First-principles data

compound	space group	lab value	method	V/N [Å3/atom]
GaS (gallium(II) sulfide)	R-3m	GaS (P63/mmc): volume 21.57 Å³/atom (diffraction)	r2SCAN+D3(BJ)-ATM	21.7